DFT results

When BaPtCd in P4/nmm is calculated with r2SCAN+rVV10, the volume is 27 Å³ per atom. In the lab, MgRh6P4 (P-6m2) shows a volume of 13.69 Å³/atom (diffraction). When MgRh<sub>6</sub>P<sub>4</sub> in P-6m2, hexagonal is calculated with r2SCAN, the volume is 14 Å³ per atom.